Computed values

Crystal	Symmetry	observed	Theory	Result
Sc8Ni2Ru3Rh3	Pm-3m	-	DFT (r2SCAN)	net magnetization 0.0 μ_B/atom
Ta6Co7	R-3m	-	DFT (PBE)	max. atomic moment 0.54 μB; μ0M 0.00 T; magnitude of the spin polarization at the Fermi level 0.0 %; energy advantage of parallel spin alignment over the best alternative arrangement -2 meV per magnetic atom
CsSr2ReO6	C2/m	-	DFT (r2SCAN)	volume 16 A^3/atom
GdRu2Si	Cmcm	-	DFT (r2SCAN)	shear modulus μ 52.3 GPa; Young modulus 141 GPa
WCo2Pd2	C2/m	-	DFT (r2SCAN)	max. atomic moment 1.87 μB; μ0M 0.00 T; magnitude of the spin polarization at the Fermi level 0.0 %; energy advantage of parallel spin alignment over the best alternative arrangement -27 meV per magnetic atom
Ti5InC4	R3m	-	DFT (r2SCAN)	ΔHf -0.9 eV/atom
CuP2	P21/c	density = 4.2 g/cm³	hybrid DFT (HSE06)	calculated direct band gap 1.72 eV; density ρ 4.17 g cm⁻³
layered LiCoO2	R-3m	bulk modulus = 149 GPa (powder, high-pressure X-ray diffraction)	DFT (PBE)	bulk modulus B0 147 GPa
Zr2PdAu3Zn2	P-4m2	-	DFT (PBE)	bulk modulus B0 133 GPa
K3NaW2Tc2O12	I-42d	-	r²SCAN+rVV10	density ρ 6.27 g cm⁻³; energy above the convex hull of competing phases 7 meV atom⁻¹; cohesive energy Ec 5.60 eV/atom
LiYTeSe	R3m	-	hybrid DFT (HSE06)	calculated VBM–CBM gap 1.8 eV
SmRhPb	P-62m	-	DFT (r2SCAN)	ΔHf -0.8 eV/atom
Ho2NiPt6	R-3m	-	DFT (r2SCAN)	gravimetric O2 uptake in the first step 0.5 %
Ba2ZrSe4	I4/mmm	-	r²SCAN+rVV10	ΔHf -2.0 eV/atom
BiSCl	P63mc	BiSCl (Pnma): band gap = 1.9 eV (powder)	hybrid DFT (HSE06)	calculated VBM–CBM gap 2.3 eV
Cu2ZnO2	I-42d	-	DFT (r2SCAN)	density ρ 6.13 g cm⁻³; cohesive energy Ec 3.77 eV/atom
PbMoTeO6	P-421m	-	hybrid DFT (HSE06)	calculated direct band gap 3.62 eV; bandgap calculated with spin–orbit coupling (SOC) 3.28 eV
BaZr(BO3)2	R-3	-	r²SCAN+rVV10	density ρ 4.44 g cm⁻³; energy above the convex hull of competing phases -9 meV atom⁻¹; cohesive energy Ec 7.01 eV/atom
Ti3Co5B2	P4/mbm	-	PBEsol+DMFT at 600 K with a fixed double counting, paramagnetic	calculated paramagnetic-phase band gap from dynamical mean-field theory 0.0 eV; DFT+DMFT mass enhancement factor 1.4; DMFT electronic specific heat coefficient per formula unit 27.3 mJ/(mol K²); largest DMFT instantaneous local moment m_inst along the spin quantisation axis 1.60 μB; largest persistent on-site moment along one axis in the paramagnetic DMFT solution 0.2 μB
Ca2CrOsO6	P21/m	-	r²SCAN linear response, Monte Carlo	linear-response Néel temperature TN 359 K
CaThI4	P3m1	-	r²SCAN+rVV10	ΔHf -1.5 eV/atom
Cr3O4(OH)2	Cm	-	r²SCAN+U	max. atomic moment 2.35 μB; μ0M 0.98 T; energy advantage of parallel spin alignment over the best alternative arrangement 5 meV per magnetic atom
Bi2HgTe3	P-3m1	-	r²SCAN+rVV10	density ρ 8.19 g cm⁻³; energy above the convex hull of competing phases 21 meV atom⁻¹; cohesive energy Ec 2.43 eV/atom; D(EF) 0.03 per eV per atom
YIrGa	P-62m	-	DFT (r2SCAN)	net magnetization 0.0 μ_B/atom